Simulation summary

Formula & Space group & Case & Method & Remark & Calculated band gap [eV] & measured \\
\hline
MnTa$_{2}$F$_{12}$ & P$\bar{1}$, no. 2 & free-standing 2D crystal, 1-layer slab & HSEsol & - & 5.43 & - \\
Sc3RhGaAl2Sn2 & Amm2 & - & rev-vdW-DF2 & - & 0.00 & - \\
Zr2TiSnO8 & Pmma & - & GGA-PBEsol & - & 1.93 & - \\
ordered Zr$_{0.5}$Ti$_{0.5}$O$_{2}$(100) & P$\bar{4}$2$_{1}$m, no. 113 & film thickness 4.7 Å & HSE12 & - & 5.78 & bulk Zr0.5Ti0.5O2 (alloy, Pbcn): band gap = 3.65 eV (diffuse reflectance at room temperature) \\
RhCo$_{3}$Pt & - & (11$\bar{2}$0)-cut slab, ≈8-Å-thick layer & HSE & - & 0.00 & - \\
HfSiC$_{2}$(010) & Pmc2$_{1}$, no. 26 & film thickness 18.6 Å & HSE & - & 0.97 & - \\
K$_{4}$Ag$_{2}$SbBi & Amm2, no. 38 & - & HSE & - & 1.56 & - \\
InAlGaN3 & Pmn21 & - & PBE0 & - & 2.93 & - \\
Fr$_{2}$WOCl$_{5}$(100) & I4mm, no. 107 & film thickness 3.6 Å & GGA-PBEsol & - & 0.00 & - \\
Ti$_{3}$MoSi$_{4}$ & Cmc2$_{1}$, no. 36 & - & BLYP & - & 0.00 & - \\
TiV$_{2}$ & - & (10$\bar{1}$0)-cut slab, ca. 13 Å thick, outermost vanadium exchanged for tantalum & HSEsol & - & 0.00 & - \\
Al(001) & P4$_{1}$32, no. 213 & film thickness 5.2 Å & DFT-LDA & - & 0.00 & bulk Al (Fm-3m): band gap = 0 eV (a metal, no gap) \\
CoPtNi$_{2}$Si$_{5}$(11$\bar{2}$0) & P3m1, no. 156 & film thickness 5.6 Å & HSE & - & 0.00 & - \\
TiCu$_{5}$Au$_{4}$ & C2/m, no. 12 & - & r²SCAN & - & 0.00 & - \\
Zr$_{3}$InC(100) & C2/m, no. 12 & film thickness 9.7 Å & HSE & - & 0.00 & - \\
BaSnS$_{3}$ & Pnma, no. 62 & - & r2SCAN+D3(BJ) & - & 1.18 & - \\
IrZn$_{2}$Ge & P6$_{3}$/mmc, no. 194 & - & HSE & - & 0.00 & - \\
ordered Cd$_{0.75}$Hg$_{0.25}$Te & Amm2, no. 38 & - & PBE0 & - & 1.82 & Cd0.75Hg0.25Te (alloy, F-43m): optical gap = 1.15 eV (film, electrodeposited as x = 0.72, annealed at 300 C with Hg loss, optical absorption) \\
YAuAgIn & Imm2, no. 44 & - & HSE & - & 0.00 & - \\
ordered BeSe$_{0.5}$Te$_{0.5}$(110) & I$\bar{4}$2d, no. 122 & film thickness 5.7 Å & HSE03 & - & 2.02 & - \\
Sc5Ag4Zn & P4/mmm & (110) surface, 4.8 Å film & r2SCAN+D3(BJ) & - & 0.00 & - \\
TlFeSe$_{2}$(100) & C2/m, no. 12 & film thickness 10.3 Å & PBEsol+DMFT & not the ground state & 0.00 & bulk TlFeSe2 (C2/m): band gap = 0.68 eV (electrical conductivity vs temperature) \\
Zr3HfTi2Ge2P & Amm2 & - & r²SCAN & - & 0.00 & - \\
V7Co & I4/mmm & (100) surface, 6.2 Å film & HSE12s & - & 0.00 & - \\
W$_{4}$Mo$_{4}$Cr(010) & Fmmm, no. 69 & film thickness 9.3 Å & HSE & - & 0.00 & - \\
IrPt$_{8}$(110) & I4/mmm, no. 139 & film thickness 17.6 Å & HISS & - & 0.00 & - \\
Ru$_{3}$PtAl$_{4}$ & R$\bar{3}$m, no. 166 & - & mBEEF & - & 0.00 & - \\
NbFeGe & Pnma & (010) surface, 5.7 Å film & HSE12s & - & 0.00 & - \\
KTaO$_{3}$ & P4mm, no. 99 & - & HSE & - & 3.58 & KTaO3 (perovskite, Pm-3m): band gap = 3.5 eV (approximate) \\
Ti$_{5}$Ru$_{6}$As & Immm, no. 71 & - & HSE & - & 0.00 & - \\
Ba3Pd3Ga2SiGe6 & Fmm2 & - & r²SCAN & - & 0.00 & - \\
CaAlSiH(11$\bar{2}$0) & P3m1, no. 156 & film thickness 10.3 Å & HSE & - & 0.94 & - \\